Simulation summary

AlAcN₂(010) (space group Cmce)
functional: r²SCAN+rVV10
valence band maximum below the vacuum level: 1.74 eV

ScPt2Sn (space group P63/mmc)
functional: r²SCAN
average volume per atom: 18.6 Å^3/atom
experiment: ScPt2Sn (Fm-3m): volume = 17.28 Å³/atom (diffraction)